DFT results

| formula | symmetry | case | theory | remark | result | observed |
|---|---|---|---|---|---|---|
| Sr8AuN4 | R-3m | +1.2% [11-20]/[0001] shear strain | r²SCAN | - | DOS near EF (about ±0.4 eV) 0.240 states/eV per atom; total energy per atom referenced to zero strain 0.148 meV per atom; shear stress component 0.102 GPa | - |
| BeCdHg4Zn2Te8 | Cm | P = 4 GPa | HSE | - | theoretical band-gap energy 0.98 eV | - |
| Sc2Cu2S5 | P42/m | - | HSE | - | theoretical band-gap energy 0.00 eV | - |
| 1T-TiTe2 | - | - | HSE06+D3(BJ) | doubtful: it includes the strain energy of another functional's geometry | formation enthalpy -0.80 eV/atom | formation enthalpy -50.9 kcal/mol |
| MoPdNi2Ge2 | P4mm | +5.4% [110]/[001] shear strain | revTPSS | - | DOS near EF (about ±0.2 eV) 0.840 states/eV per atom | - |
| AlWMo2Co12 | P-6m2 | - | GGA-PBEsol | - | V/N 11.0 Å^3/atom | - |
| InAl3P3As | P3m1 | - | HSE | - | theoretical Eg^dir 2.383 eV | - |
| TaAu2 | Cmmm | with the lattice vectors of TaRh2 | WC | - | DOS near EF (about ±0.2 eV) 0.854 states/eV per atom | - |
| TlPS3 | Immm | - | GGA-PBEsol | - | V/N 23.6 Å^3/atom | volume 24.65 Å³/atom (diffraction) |
| Lu3NiGa2Al3 | P-62m | - | TM | - | theoretical band-gap energy 0.00 eV | - |
| Ru2In3Pb | Fmmm | - | r²SCAN | - | theoretical band-gap energy 0.00 eV | - |
| ordered GaTe0.25S0.75 | P1 | - | rev-vdW-DF2 | - | V/N 24.3 Å^3/atom | - |
| HfPo | P63/mmc | - | HISS | - | wavenumber of the lowest-lying optical phonon at the Brillouin zone centre (negative if imaginary) 75.05 1/cm | - |
| CClN | I4mm | P = 4 GPa | DD-RSH-CAM | - | theoretical band-gap energy 8.26 eV | - |
| CsNbI5Cl | P1 | on the lattice of RbNbI5Cl | GGA-PBEsol | - | average nearest-neighbour interatomic distance 2.762 angstrom; average Cs-site bond length (11 nearest neighbors) 3.927 angstrom | - |
| CaGaP2O8 | C2/m | - | LAK | doubtful: it includes the strain energy of another functional's geometry | formation enthalpy -2.52 eV/atom | - |
| FeMnPtPd2Ni3 | Pm | - | HSE | doubtful: the cell isn't fully relaxed | DOS near EF (about ±0.2 eV) 0.290 states/eV per atom; spin polarization near the Fermi level -19.52 %; maximum site-projected spin moment 4.297 μB | - |
| Co7Ir | I4/mmm | - | r²SCAN | - | formation enthalpy -0.01 eV/atom | - |
| wurtzite ZnTe | - | under biaxial strain of -2.4% in the (10-10) plane | N12 | - | hole effective mass (harmonic mean over directions) 0.255 m0; total energy per atom referenced to zero strain 10.08 meV per atom; average of the two in-plane principal stresses (tension taken as positive) -2.352 GPa | unstrained ZnTe (zinc blende, F-43m): hole mass 0.6 m_e (single value) |
| CaLaBiZrO6 | R3 | - | HSE | - | density 6.325 g/cm³; average nearest-neighbour interatomic distance 2.172 angstrom; a-axis lattice constant 5.940 angstrom; c lattice constant 14.83 angstrom; average Ca-site bond length (6 nearest neighbors) 2.352 angstrom | - |
| CdZn4Se3Te2 | Cm | - | Stillinger-Weber (force field) | - | V/N 25.9 Å^3/atom | - |
| Zr2Ta2NbCo | C2/m | - | r²SCAN | - | density 10.35 g/cm³; average nearest-neighbour interatomic distance 2.774 angstrom; a-axis lattice constant 8.931 angstrom; lattice parameter b 5.579 angstrom; c lattice constant 5.272 angstrom; conventional-cell β 121.7 degrees | - |
| Al3BP3Sb | Amm2 | - | r²SCAN | - | theoretical Eg^dir 1.189 eV | - |
| AgCrP2S6 | P2/c | - | rev-vdW-DF2 | not the ground state | V/N 20.1 Å^3/atom | volume 20.25 Å³/atom (293 K, diffraction) |
| BaAl2TiO6 | R-3 | - | GGA-PBEsol | - | formation enthalpy -3.12 eV/atom | - |
| VSnO4 | Pmn21 | - | r²SCAN | - | wavenumber of the lowest-lying optical phonon at the Brillouin zone centre (negative if imaginary) -255.4 1/cm | - |
| Pt2AgNiSi4 | Pm | under biaxial strain of +1.5% in the (001) plane | MACE-MPA-0 (machine-learned potential) | - | total energy per atom referenced to zero strain 3.676 meV per atom; average of the two in-plane principal stresses (tension taken as positive) 2.570 GPa | - |
| CsIO3 | R3m | -1.6% biaxial strain in the (0001) plane | PET-OMat-S (machine-learned potential) | without LO-TO splitting | highest optical phonon frequency at Γ 737 1/cm | - |
| TiTaO4 | I-4m2 | -0.8% biaxial strain in the (001) plane | LAK | - | total magnetic moment per atom 0.14 μB per atom | - |
| MoAg | Pm-3m | - | GGA-PBEsol | - | V/N 16.0 Å^3/atom | - |
| ScHf2Fe9 | R-3m | - | GGA-PBEsol | - | DOS near EF (about ±0.4 eV) 0.995 states/eV per atom; spin polarization near the Fermi level -2.79 %; maximum site-projected spin moment 1.932 μB | - |
| Sc5AsO4 | Immm | - | r²SCAN | - | formation enthalpy -2.61 eV/atom | - |